The (110) surface of MgZnS2 (space group I-42d) (9.8 Å film) was studied in r2SCAN meta-GGA, where its ⟨d$_{NN}$⟩ equals 2.321 Å, its slab thickness between the outermost nuclei equals 8.119 Å and its shortest interatomic distance equals 2.237 Å. Within DFT (PBEsol), NbMoCr3C2 (space group Cm) is found to have a cell volume per atom of 11 A^3/atom. Within HSE06 hybrid DFT, a film, in (10-10) orientation, of Au$_{6}$Ca$_{2}$Sb (film thickness ~11 Å, plane indexed on the ordered lattice, Ag replacing the outermost Au atoms) is found to have a computed E$_{g}$ of 0.0 eV. Within DFT (PBEsol), AlAgSiTeSe$_{3}$ (space group P1) (remark: doubtful) is found to have a hole conductivity effective mass (directional harmonic mean) of 1.280 m_e. Within r2SCAN+D3(BJ)-ATM, a niobium-on-indium substitution in h-InYO$_{3}$ (1/6 substitution) is found to have a computed widest band gap in the vicinity of the Fermi level of 1.859 eV and a computed energy gap between occupied and unoccupied states of 0.749 eV. Experiment gives undoped InYO3 (P63cm) a band gap of 3.8 eV (powder, diffuse reflectance edge). The (010) surface of K2MgH3F (space group Immm) (10.1 Å film) was studied in HISS, where its ionisation energy equals 4.5 eV. Within HISS+SOC, the GaCuPt$_{2}$(1 0 0) surface (space group I4/mmm) (7.9 Å thick film) is found to have a vacuum work function of 4.9 eV. Within DFT-LDA, Sn$_{5}$Si$_{2}$Ge$_{7}$ (space group R3m) is found to have a density of states within about 0.4 eV of the Fermi energy of 0.121 states/eV per atom. Within MACE-MPA-0 (machine-learned potential), Mn3CrFe3Co4Si5 (space group R3m) is found to have a bulk modulus B of 190 GPa. The (11-20) surface of Co3Zn (space group R-3m) (5.0 Å film) was studied in HSE06 hybrid DFT, where its vacuum work function equals 4.1 eV. Within r2SCAN+D3(BJ)-ATM, the RhTi$_{2}$(0 0 1) surface (space group I4/mmm) (14.5 Å thick film) is found to have a surface energy of 3.1 J m-2. Within HSE06 hybrid DFT, a neutral selenium antisite on the scandium site in ScYSe$_{2}$ (space group P4/mmm) (32 atoms/cell) is found to have a density of states within about 0.4 eV of the Fermi energy of 0.400 states/eV per atom.